B20 iron germanide (space group P213) by r²SCAN => E_form 0.11 eV per atom
Li3TaS4 (space group I-42m) by HSE06 => computed smallest direct band-gap energy E_g,dir 3.51 eV
BaRhGe3 (space group I4mm), (103) facet by GGA-PBE => surface energy γ 0.80 J m-2
alpha-tungsten monoboride, (001) facet by RPBE => RPBE-calculated nitrogen adsorption energy ΔE_N* -0.81 eV, RPBE-calculated oxygen adsorption energy ΔE_O* -0.41 eV, RPBE adsorption energy difference E_ads(N) − E_ads(O) -0.40 eV
Zr3Mo2Ga3B (space group P63/mcm), (21-30) surface by r²SCAN => surface energy γ 2.09 J m-2
crystal of Cu2O with potassium doping of 10^20.2 per cm³, thermally annealed at 400 °C following 950 °C growth at anion share 1 under hydrogen at 10^−1 bar by r²SCAN (remark: hydrogen from H2 or its compound with the anion, whichever gives it the lower chemical potential) => acceptor level measured from the valence-band edge 0.145 eV
Si: silicon with 1 C, 1 F and 1 H added, and 3 Si removed, in charge state −1, structure c8541a by PBEsol => relative energy (starting structure = 0) -0.64 eV
Na2DyCl5 (space group P21/c) by r²SCAN+rVV10 => D_calc 3.00 g/cm3
Na2TiGeO5 (space group P4/nmm), element: Na, temperature: 600, vacancies: 2 by PET-MAD corrected by r²SCAN, by classical dynamics (remark: an upper limit) => log10 Na self-diffusivity (or upper limit) in MD simulations with a DFT-corrected force field at T = 600 K and 2% Na-site vacancy concentration -7.35 cm²/s, log Na-ion conductivity (or upper bound) at 600 K with 2% Na vacancies -2.63 log₁₀ of S/cm
Pd2Ag3Au4 (space group Cm) by r²SCAN+rVV10 => D_calc 14.81 g/cm3, ΔE vs. competing phases 30 meV/atom, atomisation energy per atom 3.82 eV per atom, density of states at the Fermi level 0.29 per eV per atom
TiIr2Be2 (space group I4/mmm) by r²SCAN => magnetic moment 0.00 μB per atom
RbPd2Ge2 (space group I4/mmm) by r²SCAN => E_form -0.36 eV per atom
indium(I) chloride (space group Cmcm), (151) facet by r²SCAN+rVV10 (remark: perhaps lowered by a distortion) => surface energy γ 0.19 J m-2
Ti2Ag2N (space group P-3m1) by GGA-PBEsol => magnetic moment 0.00 μB per atom
copper disulfide (space group Pnnm) by r²SCAN => cell volume per atom 16.4 Å3/atom [lab value: CuS2 (P21): volume 15.50 Å³/atom (293 K, diffraction)]
Pb2MgTeO6 (space group R-3) by r²SCAN => D_calc 8.61 g/cm3, ΔE vs. competing phases 2 meV/atom, atomisation energy per atom 4.28 eV per atom